DFT results

[r2SCAN meta-GGA] (11-20)-oriented CuPt-ordered InGaSb2 surface, 6.7 Å film: computed band gap = 0.30 eV; vs observed: bulk Ga0.5In0.5Sb (alloy, F-43m): band gap = 0.34 eV
[HSE06 hybrid DFT] Hf1 S2 Se2 Sn1 (space group Pm), two-dimensional structure, 2 layers (remark: doubtful: the step to a band edge, which was taken from another method's bands, may not hold here): computed band gap = 0.26 eV
[DFT (PBEsol)] NaAlGe (space group P4/nmm), (100) surface, 8.3 Å film: computed band gap = 0.00 eV
[DFT-LDA] WSeTe (space group P-3m1): computed band gap = 0.52 eV
[r2SCAN meta-GGA] (100)-oriented S1 Si1 Zr1 surface (space group P4/nmm), 5.3 Å film: computed band gap = 0.00 eV; vs observed: bulk S1 Si1 Zr1 (tetragonal layered, P4/nmm): band gap = 0 eV (metallic, no gap)
[WC] (10-10)-oriented hexagonal-diamond Ge surface (space group P6_3/mmc), 17.3 Å film, hydrogen-capped: computed band gap = 0.47 eV
[rVV10] NaCl-type ScC: computed band gap = 0.00 eV; vs observed: band gap = 0 eV (a metal, no gap)
[DFT (PBE)] (010)-oriented Ni1 Pt5 Si3 surface (space group Amm2), 11.3 Å film: computed band gap = 0.00 eV
[DFT (PBE)] Hf1 Li4 O6 Zr1 (space group C2): computed band gap = 4.14 eV
[DFT (PBE)] (10-10)-oriented Pd1 Te2 surface (space group P-3m1), 14.0 Å film: computed band gap = 0.00 eV; vs observed: bulk Pd1 Te2 (P-3m1): band gap = 0 eV (a metal, no gap)
[HSE06 hybrid DFT] F1 Y1, two-dimensional structure: computed band gap = 0.00 eV
[r2SCAN meta-GGA] (0001)-oriented Ag2 In3 surface (space group P-3m1), 17.5 Å film: computed band gap = 0.00 eV
[DFT (PBE)] Cu2InGaO4 (space group P-3m1): computed band gap = 0.34 eV
[DFT (PBEsol)] Cd2 Mg3 S8 Zn3 (space group Cmm2): computed band gap = 2.12 eV
[HSE03] Mo4 S6 Se1 Te1, two-dimensional structure: computed band gap = 1.85 eV
[B3LYP] orthorhombic ZnSiN2 (space group Pna2_1): computed band gap = 5.42 eV
[HSE06@PBE] (110)-oriented pyrite-type ZnSe2 surface (space group Pa-3), 9.0 Å film: computed band gap = 1.72 eV
[r2SCAN meta-GGA] rock-salt NaBr (space group Fm-3m), (001) surface, 12.1 Å film: computed band gap = 4.99 eV; vs observed: bulk NaBr (NaCl structure, Fm-3m): band gap = 7.5 eV
[DFT (PBE)] S1 Se1 Sn1 (space group Imma): computed band gap = 0.43 eV; vs observed: S1 Se1 Sn1 (alloy, P-3m1): band gap = 1.59 eV (nanostructure, diffuse reflectance)
[DFT (PBEsol)] Te5Se (space group P1): computed band gap = 0.00 eV
[LAK] K1 O2 Sb1 (space group C2/c): computed band gap = 2.34 eV
[HSE06@PBE] (010)-oriented Ge4 Se3 Sn2 Te3 surface (space group Cm), 18.8 Å film: computed band gap = 0.57 eV
[PBE+SOC] (110)-oriented Br1 Cs2 I1 surface (space group P4/mmm), 15.5 Å film: computed band gap = 3.41 eV
[DFT (PBE)] NaCl-type LiBr: computed band gap = 4.91 eV; vs observed: band gap = 7.6 eV (rock salt, mostly low-temperature values)
[r2SCAN meta-GGA] S1 Se1 W1 (space group P-3m1): computed band gap = 0.97 eV; vs observed: S1 Se1 W1 (P3m1): optical gap = 1.9 eV (film, 1 layer, 0 K, photoluminescence)
[HSE06@PBE] (001)-oriented CsGaS2-mC16 surface, 8.3 Å film: computed band gap = 3.61 eV
[HSE06 hybrid DFT] (11-20)-oriented Br1 K1 O3 surface (space group R3m), 14.8 Å film: computed band gap = 5.47 eV
[HSE06 hybrid DFT] (110)-oriented rock-salt BaS surface (space group Fm-3m), 11.4 Å film: computed band gap = 2.55 eV; vs observed: bulk BaS (rock salt, Fm-3m): band gap = 3.8 eV
[PBE+D3(BJ)] zinc-blende GaN (space group F-43m): computed band gap = 1.56 eV; vs observed: band gap = 3.28 eV (zincblende)
[DFT (PBEsol)] Cr2AsSb (space group Pmn21), (100) surface, 5.5 Å film: computed band gap = 0.00 eV
[HSE06@PBE] In1 S1 (space group R3m), two-dimensional structure, 1 layer: computed band gap = 2.64 eV; vs observed: bulk In1 S1 (β, orthorhombic, Pnnm): band gap = 2.07 eV (indirect)
[HSE06@PBE] LaYO3 (space group P21/m), (010) surface, 7.5 Å film: computed band gap = 4.27 eV